| Crystal | Symmetry | System | Method | Result | experiment |
|---|---|---|---|---|---|
| LiGaMo₂O₈ (lithium gallium molybdenum oxide) | P1̄ | - | r²SCAN | distance to the next valence band 0.05 eV | - |
| Sr3P14 | P21/c | - | r²SCAN shifted to the HSE06 gap | refractive index at 589 nm (along b) 3.08; refractive index at 589 nm (at 6° from c) 3.08; refractive index at 589 nm (nearly perpendicular to the bc plane) 3.24 | - |
| RaCd2Sb2 | P-3m1 | - | r²SCAN+rVV10 shifted to the HSE06 gap | calculated onset above band gap 0.23 eV; onset of direct absorption at 10 per μm 1.62 eV; direct absorption at 589 nm 16 per μm; efficiency of an ideal solar cell 0.5 μm thick by direct absorption 12.4 % | - |
| Y₂Ge₂Bi | P4/mbm | - | r²SCAN | elastic constant (C11) 87.6 GPa; elastic constant (C12) 80.8 GPa; elastic constant (C13) 48.3 GPa; elastic constant (C33) 131 GPa; elastic constant (C44) 22.6 GPa; elastic constant (C66) 12.4 GPa | - |
| La₂IrPd₃Sb₄ (lanthanum iridium palladium antimonide) | P4̄m2 | - | r²SCAN | electrons per atom (filled shells, Pd 4d) 9.3; band centre from the Fermi level (filled shells, Pd 4d) -3.67 eV; electrons per atom (filled shells, Sb 5s) 1.6; band centre from the Fermi level (filled shells, Sb 5s) -10.02 eV; electrons per atom (filled shells, Sb 5p) 3.4; band centre from the Fermi level (filled shells, Sb 5p) -3.82 eV | - |
| C₂₈H₂₈MnN₆O₁₂ | P1̄ | - | r²SCAN+rVV10 | volume 9.2 Å³ per atom | - |
| Ba₂AgAs (barium silver arsenide) | R3̄m | - | r²SCAN+rVV10 | volume 39.0 Å³ per atom | - |
| MoMnRhGe | F-43m | - | r²SCAN | plasma frequency 2.61 eV; rms Fermi velocity 2.85 ×10⁵ m/s; resistivity times mean free path 24.6 ×10⁻¹⁶ Ω m²; spin polarisation of current 30 % | - |
| Ni2HfGa | P63/mmc | - | r²SCAN | volume 14.1 Å³ per atom | Ni2HfGa (Fm-3m): volume = 13.81 Å³/atom (diffraction) |
| BaU₄O₁₀ (barium uranium oxide) | I4/mmm | - | r²SCAN+U | electrons per atom (filled shells, Ba 5p) 5.9; band centre from the Fermi level (filled shells, Ba 5p) -12.06 eV; electrons per atom (filled shells, U 6d) 1.4; band centre from the Fermi level (filled shells, U 6d) -5.29 eV; electrons per atom (filled shells, U 5f) 2.6; band centre from the Fermi level (filled shells, U 5f) -2.14 eV | - |
| BaGaIrO₆ (barium gallium iridium oxide) | P312 | - | r²SCAN | bulk modulus 84 GPa | - |
| C₁₂H₁₅ClN₄O₃ | P1̄ | - | r²SCAN+rVV10 | electron effective mass 12.00 electron masses | - |
| Ti₈C₄ON₃ | R3̄m | - | r²SCAN | mean Bader basin volume (Ti) 7.8 Å³; mean Bader basin volume (C) 12.2 Å³; mean Bader basin volume (O) 10.8 Å³; mean Bader basin volume (N) 11.7 Å³ | - |
| intermetallic Y₂NiRu₃ | R3̄m | - | r²SCAN | electrons per atom (filled shells, Y 4d) 2.1; band centre from the Fermi level (filled shells, Y 4d) -2.43 eV; electrons per atom (filled shells, Ni 3d) 8.8; band centre from the Fermi level (filled shells, Ni 3d) -1.87 eV; electrons per atom (filled shells, Ru 4d) 7.3; band centre from the Fermi level (filled shells, Ru 4d) -2.60 eV | - |
| Pd₉In₂Sb (palladium indium antimonide) | P4/mmm | - | r²SCAN | bulk modulus 162 GPa | - |
| Ta₃C₂ (tantalum carbide) | P3̄m1 | - | r²SCAN | reflectance (450 nm) 51 %; reflectance (550 nm) 50 %; reflectance (633 nm) 52 %; reflectance (650 nm) 52 % | - |
| Ba4NiOs2O12 | R-3m | 189Os Mössbauer spectrum | r²SCAN | isomer shift against a source of ¹⁸⁹Ir (Os) -1.72 mm/s | - |
| Fe₃Mn₃Li₄Sb₂O₁₆ | P1 | - | r²SCAN+U | sizes of spin moments (with spin-orbit coupling, Mn) 3.31 μB; sizes of spin moments (with spin-orbit coupling, Fe) 3.96 μB; net spin moment (with spin-orbit coupling) 3.00 μB per formula unit | - |
| Ta2V4Ga3N3 | C2/c | - | r²SCAN | calculated band gap 0.00 eV | - |
| MgHgBr₄ (magnesium mercury bromide) | R3̄m | - | r²SCAN+rVV10 | field gradient Vzz (Mg) 0.29 ×10²¹ V/m²; field gradient's asymmetry (Mg) 0.00; quadrupole coupling size (Mg) 1.39 MHz; highest NQR line (Mg) 0.417 MHz | - |
| intermetallic YNiGa₂ | Cmcm | - | r²SCAN | elastic constant (C11) 188 GPa; elastic constant (C12) 74.7 GPa; elastic constant (C13) 101 GPa; elastic constant (C22) 139 GPa; elastic constant (C23) 43.1 GPa; elastic constant (C33) 172 GPa | - |
| C₁₄H₁₆N₂O₆Zn | P2₁/c | - | r²SCAN+rVV10 | electron effective mass 22.00 electron masses | - |
| C₁₁H₁₃NO₃S | P1̄ | - | HSE06 | calculated least direct gap 4.62 eV; calculated band gap with spin-orbit coupling 4.59 eV | - |
| Zr2CuGa3 | Cm | - | r²SCAN | mean interband ε2 from 800 to 2500 nm 30 | - |
| CsLi₂NbS₄ (cesium lithium niobium sulfide) | I4̄2m | - | r²SCAN+rVV10 shifted to the HSE06 gap | onset of direct absorption at 1 per μm 3.09 eV; calculated onset above band gap 0.10 eV; onset of direct absorption at 10 per μm 3.37 eV; direct absorption at 589 nm 0.00 per μm; efficiency of an ideal solar cell 0.5 μm thick by direct absorption 3.5 % | - |
| Cs₄KI₅ (cesium potassium iodide) | I4/mmm | - | r²SCAN+rVV10 | formation energy -1.73 eV per atom | - |
| intermetallic TiTaRh | Cmcm | - | r²SCAN | unscreened plasma energy of free electrons 4.36 eV; least unscreened plasma energy over polarisations 3.93 eV; lowest plasmon 13.22 eV; plasmonic quality −ε1/ε2 at 633 nm 0.03; sunlight absorbed by an opaque piece 38 %; daylight through a 10 nm film 17 % | - |
| intermetallic CrPd₆Cu₂ | C2/m | - | r²SCAN | magnetic moment 0.00 μB per atom | - |
| Ce3Pm4SmN8 | R-3m | - | r²SCAN | nearest neighbours (Ce–N) 2.51 Å; nearest neighbours (Sm–N) 2.53 Å; nearest neighbours (Pm–N) 2.55 Å | - |
| In₂Mg₂Se₄S | P3̄m1 | - | r²SCAN+rVV10 shifted to the HSE06 gap | refractive index at long wavelengths 2.49; electronic permittivity 6.18; refractive index at 589 nm 2.70; birefringence at long wavelengths 0.210; birefringence at 589 nm 0.374; onset of direct absorption at 1 per μm 2.12 eV | - |
| LiNpSe₂ (lithium neptunium selenide) | R3̄m | - | r²SCAN | calculated band gap 0.46 eV | - |
| KNa₂ScBr₆ (potassium sodium scandium bromide) | R3 | - | r²SCAN+rVV10 shifted to the HSE06 gap | refractive index at long wavelengths 1.75; electronic permittivity 3.06; refractive index at 589 nm 1.79; birefringence at long wavelengths 0.005; birefringence at 589 nm 0.006; Abbe number 26 | - |